Calculated properties

- Th3P4-type Hf3N4: MS2 C33 475 GPa, C44 144 GPa, C66 144 GPa
- NaSi3BO8 (P-1): r2SCAN+D4 bulk modulus K 78 GPa [measured: bulk modulus 68.7 GPa (triclinic feldspar, B ordered in T1o, high-pressure powder X-ray diffraction)]
- Ga4SnS7 (Pc), on the r2SCAN structure: G0W0@r2SCAN calculated electronic band gap 3.76 eV [measured: band gap 3.1 eV (monoclinic)]
- Al1 O3 Y1 (Pnma): DFT (r2SCAN) εs 16.8 [measured: static permittivity 16 (298 K)]
- Al1 C3 Ta4 (P63/mmc): HSEsol cell volume per atom 12.5 Å³ per atom [measured: volume 12.64 Å³/atom (293 K, diffraction)]
- LaB4 (P4/mbm): DFT (PBEsol) lattice parameter along the a axis 7.264 angstrom, c-axis lattice parameter 4.151 angstrom [measured: a = 7.3, c = 4.17 Å (ThB4 type)]
- Sn3 Zr5 (P63/mcm): optB86b-vdW E_f -0.60 eV/atom [measured: formation enthalpy -570 kJ/mol]
- CoCr2O4 spinel, on the r2SCAN structure: hybrid DFT (HSE06) (remark: on the structure from r²SCAN, of the electrons alone, at long wavelengths) optical index n 2.17, birefringence magnitude 0.000
- O3 Pb2 (P21/c), on the r2SCAN structure: LC-ωPBE calculated electronic band gap 6.57 eV
- Li2In2GeSe6 (Cc), on the r2SCAN+rVV10 structure: DD-r2SCANH with spin-orbit coupling calculated electronic band gap 2.52 eV [measured: band gap 2.3 eV]
- B2 TlBr, on the r2SCAN+rVV10 structure: r2SCAN+rVV10 with independent particles and G0W0's gap ion-clamped dielectric constant 5.22 [measured: electronic permittivity 5.41 (CsCl type)]
- A15 Mo3Si (Pm-3n): MS2 E_f -0.26 eV/atom [measured: formation enthalpy -117 kJ/mol (298 K)]